DFT results

Calculations on PbZnTe$_{2}$ (R$\bar{3}$m) with HSEsol yield a theoretical electronic band gap of 0.0 eV.
With LDA, we obtain for CuI$_{2}$ (P4/mmm) a theoretical electronic band gap of 0.0 eV.
Calculations on fluorite PbF$_{2}$ with PBE+SOC yield a theoretical electronic band gap of 4.3 eV. As measured, PbF2 (Fm-3m) has a band gap of 5.84 eV (298 K, reflectance).
Calculations on Si3As4 (P-43m) with GW (G0W0 from PBE) yield a theoretical electronic band gap of 0.7 eV.
Calculations on dyscrasite (Ag$_{3}$Sb) (Pmm2) (+1.5% biaxial strain in the (001) plane) with PBE yield a theoretical electronic band gap of 0.0 eV. Experiment gives unstrained Ag3Sb (phase not stated) a band gap of 0 eV (metallic, no gap).
With GFN1-xTB (tight binding), we obtain for TaW$_{3}$S$_{2}$Se$_{6}$ (Pm) (+1.5% uniaxial strain along [001]) a theoretical electronic band gap of 0.0 eV.
With HSE03, we obtain for rock-salt GaP (Fm-3m) a theoretical electronic band gap of 0.0 eV. In the lab, GaP (phase not stated) shows a band gap of 2.26 eV (indirect, approximate).
Calculations on LaScAl$_{2}$O$_{6}$ (P4/mmm) (at 5 GPa) with PBE yield a theoretical electronic band gap of 2.0 eV.